Calculated properties

| formula | symmetry | system | theory | remark | result | measured |
|---|---|---|---|---|---|---|
| TaNb$_{3}$S$_{8}$ | P2/m, monoclinic | -1.5% biaxial strain parallel to (001) | DFT-PBEsol | - | mean density of states in a window of roughly ±0.4 eV centred on E$_{F}$ 0.548 states/eV per atom; strain energy 4.852 meV per atom; average in-plane stress (tensile positive) -2.708 GPa | - |
| Hf$_{2}$ZrNbO$_{8}$ | Amm2, orthorhombic | under +3% shear between [001] and [010] | DFT-PBEsol | - | mean nearest-neighbour (NN) spacing 2.049 Å; shortest Hf nearest-neighbour distance 2.039 Å; maximum distance from Hf to its first-shell neighbors 2.519 Å | - |
| simple cubic bismuth | - | - | DFT-r2SCAN | - | cell volume per atom 34 Å³ per atom | Bi (R-3m): volume = 34.99 Å³/atom (4 K, diffraction) |
| AuAgAl | R3m, rhombohedral | using the AuAgIn cell parameters | DFT-r2SCAN | - | mean density of states in a window of roughly ±0.2 eV centred on E$_{F}$ 0.314 states/eV per atom | - |
| InGa$_{3}$Al$_{2}$Sb$_{6}$ | Cm, monoclinic | - | revTPSS | doubtful: the gap is so narrow that the bands may be inverted | conduction-band effective mass 0.05 m_0 | - |
| AuAg$_{3}$In$_{2}$ | P$\bar{6}$m2, hexagonal | - | DFT-PBEsol | - | mean density of states in a window of roughly ±0.2 eV centred on E$_{F}$ 0.228 states/eV per atom | - |
| Sn$_{3}$Sb$_{4}$ | Fd$\bar{3}$m, cubic | P = 3 GPa | DFT-PBE | - | calculated energy gap 0.0 eV | - |
| GaAl$_{2}$B$_{2}$As$_{5}$ | Imm2, orthorhombic | -3% uniaxial deformation along [100], cell otherwise fixed | DFT-HSE06 | - | calculated energy gap 1.0 eV | - |
| Li$_{6}$CdZn | R$\bar{3}$m, rhombohedral | -1.2% biaxial strain parallel to (0001) | MACE-MPA-0 (machine-learned potential) | - | strain energy 0.797 meV per atom; average in-plane stress (tensile positive) -0.612 GPa | - |
| strontium stannate | P6$_{3}$mc, hexagonal | - | DFT-r2SCAN | - | hole conductivity effective mass (directional harmonic mean) 2.015 m_0 | - |
| HfSnO4 | Pmma | - | PBE0 | - | calculated energy gap 5.3 eV | - |
| Cu | Fm-3m | - | DFT (LDA) | - | mean density of states in a window of roughly ±0.2 eV centred on E$_{F}$ 0.286 states/eV per atom; average v$_{F}$ 11.21 10⁵ m/s | - |
| Al$_{4}$AsP$_{3}$ | P$\bar{4}$3m, cubic | - | SevenNet-0 (machine-learned potential) | - | Vickers hardness (empirical model) 5.101 GPa; longitudinal wave velocity of the polycrystalline aggregate 7.016 km s⁻¹; transverse elastic wave velocity in the polycrystal 3.559 km s⁻¹; Debye temperature Θ$_{D}$ from the average sound velocity 427.4 K | - |
| Hf$_{2}$VNbN$_{4}$ | P$\bar{6}$m2, hexagonal | - | DFT-r2SCAN | - | mean density of states in a window of roughly ±0.2 eV centred on E$_{F}$ 0.456 states/eV per atom | - |
| CdZnTeSe | R3m, rhombohedral | under +1.2% shear between [1$\bar{1}$00] and [0001] | HSE06@PBE | - | calculated energy gap 1.5 eV | - |
| Cd$_{3}$Mg$_{4}$S$_{4}$Se$_{3}$ | R3m, rhombohedral | - | DFT-PBE | - | hole conductivity effective mass (directional harmonic mean) 0.450 m_0 | - |
| Sn$_{2}$GeC | Cm, monoclinic | - | DFT-PBEsol | - | formation energy per atom 0.7 eV/atom | - |
| Tl$_{2}$LiScF$_{6}$ | Fm$\bar{3}$m, cubic | P = 6 GPa | DFT-PBE | - | Poisson's ratio (Hill) 0.343; longitudinal wave velocity of the polycrystalline aggregate 3.919 km s⁻¹; transverse elastic wave velocity in the polycrystal 1.918 km s⁻¹; Debye temperature Θ$_{D}$ from the average sound velocity 267.8 K | - |
| TiNbRu$_{2}$ | P4/mmm, tetragonal | - | AM05 | - | formation energy per atom -0.5 eV/atom | - |
| cubic antiperovskite Sr$_{3}$NSb | - | - | DFT-r2SCAN | - | cell volume per atom 28 Å³ per atom | - |
| Ga$_{2}$Pb | P$\bar{3}$m1, trigonal | - | PBEsol+D3(BJ) | - | mean density of states in a window of roughly ±0.2 eV centred on E$_{F}$ 0.378 states/eV per atom; average v$_{F}$ 13.51 10⁵ m/s | - |
| antiferrodistortive strontium titanate | - | - | DFT-PBE | - | mass per unit volume 4.996 g/cm^3; mean nearest-neighbour (NN) spacing 2.111 Å; cell parameter a 5.558 Å; c-axis length 7.898 Å; shortest interatomic distance involving Ti 1.973 Å | a = 5.507, c = 7.796 Å (50 K); SrTiO3 (isometric, Pm-3m): density = 5.13 g/cm³ (single crystal) |
| Ni$_{2}$Cl$_{3}$Br | C2/m, monoclinic | biaxially strained by +3% in the (001) plane, cell otherwise fixed | rev-vdW-DF2 | - | hole conductivity effective mass (directional harmonic mean) 1.191 m_0; maximum spin magnetic moment on a single atom 1.436 μ_B; strain energy 11.74 meV per atom; average in-plane stress (tensile positive) 3.207 GPa | - |
| TaNbFe$_{4}$In$_{2}$ | R$\bar{3}$m, rhombohedral | biaxially strained by +2.4% in the (0001) plane, cell otherwise fixed | DFT-PBE | - | calculated energy gap 0.0 eV | - |
| Ni$_{5}$Cu$_{3}$Sn$_{4}$ | P3m1, trigonal | - | DFT-PBEsol | - | formation energy per atom -0.1 eV/atom | - |
| LiNbO3-type lithium tantalate | - | - | DFT-PBEsol | - | lowest optical-branch frequency at the BZ center (negative for an imaginary mode) 141.0 cm⁻¹; ε$_{∞}$ (isotropic average) 5.189 | electronic permittivity = 4.53 (single crystal, along c, 300 K, infrared reflectivity fit) |
| β-InSe | P63/mmc | at 1.5 GPa | PBE+D3(BJ) | - | volume change -4.562 % | - |
| Ga$_{2}$PAs | P3m1, trigonal | - | PBE+D3(BJ) | - | hole conductivity effective mass (directional harmonic mean) 0.139 m_0 | - |
| Ge$_{3}$Si$_{3}$N$_{8}$ | P31c, trigonal | - | MACE-MPA-0 (machine-learned potential) | - | cell volume per atom 12 Å³ per atom | - |
| MgZnSiO4 | I212121 | +0.5% uniaxial strain along [010] | rigid-ion Morse (force field) | - | strain energy 0.050 meV per atom; uniaxial stress σ (positive in tension) 0.240 GPa | - |
| InAl$_{2}$GaSe$_{6}$ | Cm, monoclinic | - | DFT-PBE | doubtful | conduction-band effective mass 0.18 m_0 | - |
| C16 Zr2Ni | I4/mcm | - | EAM (force field) | - | cell volume per atom 18 Å³ per atom | volume = 18.32 Å³/atom (diffraction) |